Calculated properties

## In$_3$Cs in I$\bar{4}$m2, #119
hybrid DFT (HSE06) results
lattice constant a: 7.161 Å
lattice constant c: 16.95 Å
density: 5.472 g/cm³
mean distance to the nearest neighbour: 3.196 Å
shortest distance from Cs to its first shell of neighbours: 4.024 Å
longest distance from Cs to its first shell of neighbours: 4.658 Å
expt.: a = 7.047, c = 16.803 Å (diffraction)

## BiLi in P6$_3$/mmc, #194
WC results
mean Fermi velocity: 6.533 10⁵ m/s

## AlRuCrHf in F$\bar{4}$3m, #216, +2.4% biaxial strain in the (111) plane
hybrid DFT (HSE06) results
net magnetic moment: 0.75 μB/atom

## Pb4SnSe2Te3 in Imm2
LAK results
remark: doubtful
hole mass (harmonic mean over directions): 0.394 m_e

## Pt$_5$Ba$_6$O$_{15}$ in R32, #155
HSE12s results
remark: doubtful: a missing or small moment may come from starting with too little spin, or none
calculated band gap: 1.44 eV

## BiNi$_9$Sb$_2$O$_3$ in P$\bar{3}$m1, #164, +3.6% shear strain between [0001] and [1-100]
DFT (r2SCAN) results
mean distance to the nearest neighbour: 2.134 Å
shortest distance from Sb to its first shell of neighbours: 2.734 Å
longest distance from Sb to its first shell of neighbours: 2.846 Å

## ordered Nb$_{0.8}$Ta$_{0.2}$W in P4/mmm, #123
PET-OMat-S (machine-learned potential) results
lowest optical phonon at the zone centre (negative if imaginary): 37.74 cm⁻¹

## ZrGaMg2 in I4/mmm
DFT (r2SCAN) results
formation energy: -0.12 eV/atom

## Cr6AlSi in P4/mmm
PET-OMat-S (machine-learned potential) results
formation energy: -0.07 eV/atom

## Al$_2$PdFe in P4/mmm, #123, on the lattice of FeNiAl2
HSE12s results
calculated band gap: 0.00 eV

## NiPd$_9$Sb$_2$ in P4/mmm, #123
PET-OMat-S (machine-learned potential) results
volume: 15.8 Å³/atom

## V$_5$TiC$_4$ in P4/m, #83
SevenNet-l3i5 (machine-learned potential) results
lowest optical phonon at the zone centre (negative if imaginary): 99.31 cm⁻¹

## BeMgCd$_4$Se$_4$Te$_2$ in Pmm2, #25, at 3 GPa
hybrid DFT (HSE06) results
calculated smallest direct gap: 1.777 eV

## Cd$_2$Ba$_2$AsSbF$_2$ in P4mm, #99
DFT (r2SCAN) results
formation energy: -2.04 eV/atom

## Mo$_3$Cr$_3$Si$_2$ in R$\bar{3}$, #148, +2% uniaxial strain along [1-100], other dimensions held
CHGNet 0.3.0 (machine-learned potential) results
energy relative to the unstrained cell: 4.480 meV/atom
uniaxial stress, positive in tension: 5.233 GPa

## Mn$_2$InYO$_7$ in Imma, #74
hybrid DFT (HSE06) results
lowest optical phonon at the zone centre (negative if imaginary): 17.60 cm⁻¹

## GaZnMn$_2$ in P4/mmm, #123
MS-B86bl results
density of states within about 0.2 eV of the Fermi level: 0.487 states/eV per atom
mean Fermi velocity: 4.585 10⁵ m/s
spin polarisation near the Fermi level: -35.57 %
largest spin moment on one atom: 2.842 μB

## MnNb$_8$ in I4/mmm, #139
GFN1-xTB (tight binding) results
shear modulus (Hill average): 38.70 GPa
Young's modulus (Hill average): 102.4 GPa
elastic constant C11: 133.4 GPa
elastic constant C12: 74.66 GPa
elastic constant C13: 78.71 GPa
elastic constant C33: 136.2 GPa

## AgRh$_2$Ge in Fm$\bar{3}$m, #225
SevenNet-0 (machine-learned potential) results
elastic constant C11: 196.5 GPa
elastic constant C12: 173.5 GPa
elastic constant C44: -11.42 GPa

## Sn3S2Te in Immm, on the lattice of Pb3S2Te
TPSS results
calculated band gap: 0.00 eV

## ZrAl3-type Pd3In in I4/mmm, +0.5% uniaxial strain along [001]
DFT (r2SCAN) results
energy relative to the unstrained cell: 0.076 meV/atom
uniaxial stress, positive in tension: 0.345 GPa

## Al$_3$Ga$_4$N$_7$ in R3m, #160
hybrid DFT (HSE06) results
formation energy: -0.61 eV/atom

## BiCaK in P4/nmm, #129
PET-OMAD-S+D3(BJ) (machine-learned potential) results
lowest optical phonon at the zone centre (negative if imaginary): 56.88 cm⁻¹

## ordered ScInSe$_{1.5}$Te$_{1.5}$ in Pm, #6, at 4 GPa
DFT (r2SCAN) results
volume: 24.6 Å³/atom

## Hf$_2$La$_2$O$_7$ in C2/m, #12
DD-PBE0 results
calculated band gap: 6.53 eV
expt.: Hf2La2O7 (amorphous): optical gap 5.18 eV (film, indirect, as-grown, transmittance Tauc plot)

## BiMnO$_4$ in I4$_1$/amd, #141, spins up-up-down-down
DFT (PBEsol) results
largest spin moment on one atom: 1.614 μB
energy relative to the parallel start: 3.423 meV per Mn atom

## Zn$_2$SbV$_3$O$_8$ in R$\bar{3}$m, #166
DFT (r2SCAN) results
remark: not the ground state
volume: 11.3 Å³/atom

## ordered In$_{0.3}$Ga$_{0.3}$Al$_{0.4}$P$_{0.6}$As$_{0.4}$ in Cm, #8
DFT (r2SCAN) results
density: 4.169 g/cm³
mean distance to the nearest neighbour: 2.418 Å
lattice constant a: 32.82 Å
lattice constant b: 4.011 Å
lattice constant c: 6.958 Å
β of the conventional cell: 93.91 °

## Al$_2$CoIr$_2$FeZr$_2$ in P$\bar{4}$m2, #115, +1.5% uniaxial strain along [001], other dimensions held
DFT (PBEsol) results
mean distance to the nearest neighbour: 2.681 Å
shortest distance from Fe to its first shell of neighbours: 2.680 Å
longest distance from Fe to its first shell of neighbours: 2.680 Å

## ordered In$_{0.25}$Al$_{0.375}$Ga$_{0.375}$P$_{0.75}$Sb$_{0.25}$ in Cm, #8
SevenNet-0 (machine-learned potential) results
formation energy: -0.32 eV/atom

## C$_{18}$H$_{14}$O$_2$S$_2$ in P$\bar{1}$, #2, at 4 GPa
rVV10 results
lowest optical phonon at the zone centre (negative if imaginary): 73.21 cm⁻¹

## UPbBa$_2$O$_6$ in Fm$\bar{3}$m, #225
DFT (PBEsol) results
formation energy: -2.64 eV/atom